DFT-r2SCAN predicts that trigonal ordered CaAuAs0.5P0.5 (P3m1) (+3.6% shear strain between [0001] and [11-20]) (remark: doubtful) has a min. optical phonon freq. at Γ (imag. as negative) of 42.62 cm-1. non-SCC DFTB (tight binding) predicts that 27R-carborundum (-3% uniaxial strain along [1-100]) has a min. optical phonon freq. at Γ (imag. as negative) of 104.2 cm-1. DFT-HSE06 gives rhombohedral barium zinc oxide (R-3m) a calculated minimum direct energy gap of 4.607 eV. DFT-r2SCAN predicts that Sr3SSe2 (P-3m1) (-0.5% uniaxial strain along [1-100]) has a mean atomic volume of 30 A^3/atom. HISS gives Sc4Ag4Al3In (Imm2) a mean atomic volume of 19 A^3/atom. DFT (LDA) gives monoclinic ordered PtTeSe0.5S0.5 (Pm) (remark: doubtful: it relaxed to a cell whose proportions differ from the given one's by over 8%) a mean atomic volume of 21 A^3/atom. SevenNet-l3i5 (machine-learned potential) predicts that tetragonal CdCuHf (P4/nmm) has a min. optical phonon freq. at Γ (imag. as negative) of 59.71 cm-1. MS2 predicts that cubic MnMo2Fe (F-43m) (remark: doubtful) has a mean atomic volume of 14 A^3/atom. DFT-PBEsol gives orthorhombic Pd3Li2O4 (Immm) an E_form of -1.0 eV atom⁻¹. DFT-PBEsol predicts that trigonal ordered Sc0.5Al0.5N (P3m1) (-0.8% biaxial strain in the (0001) plane) (remark: without LO-TO splitting) has a highest Γ-point phonon frequency of 753 cm-1. r²SCAN+D3(BJ)-ATM predicts that trigonal Sn2ZrS3Se3 (P3m1) has an electron band mass of 0.54 m0. DFT-PBEsol gives cubic MoTiNb2 (Fm-3m) (on the lattice of Nb2WMo) a λe-ph of 1.039 and a conduction-electron mean free path at 300 K of 2.462 nm. Experiment gives unstrained MoTiNb2 (alloy, Im-3m) an electron–phonon coupling constant of 0.55 (by McMillan's formula, McMillan formula from Tc and Debye temperature). DFT-r2SCAN gives rhombohedral ScGa3Zn2O8 (R-3m) a calculated minimum direct energy gap of 3.337 eV. PET-OMat-S (machine-learned potential) gives tetragonal ordered ZrTe0.75Se0.25 (I4mm) (remark: doubtful: it includes the strain energy of another functional's geometry) a ΔE_mix vs. P4/nmm ZrTe and P4/nmm ZrSe of 8.951 meV atom⁻¹. GW (G0W0 from r²SCAN) predicts that BeHg3TeS3 (R3m) has a calculated minimum direct energy gap of 1.274 eV. r²SCAN+D3(BJ)-ATM predicts that rhombohedral Ti2GeC (R-3m) has a mean atomic volume of 13 A^3/atom. PET-OMat-S (machine-learned potential) predicts that orthorhombic SnNi2Hf2 (Cmmm) has an E_form of -0.5 eV atom⁻¹. r²SCAN+D3(BJ) gives LaAuOSe (P4/nmm) (remark: doubtful) a relative permittivity εr (electronic contribution, averaged over directions) of 8.411 and a zero-frequency electronic refractive index (directional average) of 2.900. DFT-PBEsol predicts that tetragonal Ga3P2As (I-4m2) has an E_form of -0.4 eV atom⁻¹. PBEsol+DMFT predicts that rhombohedral RhAuS2 (R-3m) has a calculated band gap of 1.0 eV. AM05 gives Sr2GaTaO6 (C2/m) a mean atomic volume of 12 A^3/atom. Measurements on Sr2GaTaO6 (I4/m) find a volume of 12.27 Å³/atom (298 K, diffraction). DFT-PBEsol predicts that monoclinic PbNa2GeSe4 (Cm) (+1.5% biaxial strain in the (010) plane) has a min. optical phonon freq. at Γ (imag. as negative) of 24.51 cm-1. DFT-PBEsol predicts that Cr3Si-type RhNb3 (+0.75% biaxial strain in the (001) plane) (remark: without LO-TO splitting) has a highest Γ-point phonon frequency of 283 cm-1. rVV10 predicts that orthorhombic ordered CdS0.2Se0.6Te0.2 (Imm2) (remark: doubtful: it includes the strain energy of another functional's geometry) has an E_form of -0.5 eV atom⁻¹. PET-OMAD-S (machine-learned potential) predicts that BaCu4As2 (Cmmm) (at 15 GPa) has a mean atomic volume of 15 A^3/atom. Experimentally, BaCu4As2 (R-3m) at ambient pressure has a volume of 18.09 Å³/atom (diffraction). DFT-PBEsol predicts that rhombohedral Ge3Sn6C (R3m) (at 6 GPa) has a calculated band gap of 0.0 eV. DFT-HSE06 predicts that tetragonal ordered Rb0.5K0.5LiTe (P4mm) has a calculated minimum direct energy gap of 3.162 eV. DFT-r2SCAN predicts that monoclinic WYMgSrO6 (Cm) has an E_form of -2.9 eV atom⁻¹. DFT-PBEsol predicts that Ba6HfO8 (Fm-3m) (at 2 GPa) (remark: without LO-TO splitting) has a highest Γ-point phonon frequency of 556 cm-1. HSE03 gives Sn2Ge7Si (P1) a mean atomic volume of 25 A^3/atom. DFT-PBEsol gives trigonal MoTaN2 (P321) (remark: without LO-TO splitting) a highest Γ-point phonon frequency of 674 cm-1. r²SCAN+D4 predicts that CsBiSeS (Cm) (remark: doubtful: it includes the strain energy of another functional's geometry) has a ΔE_mix vs. R3m CsBiSe2 and R3m CsBiS2 of 6.129 meV atom⁻¹.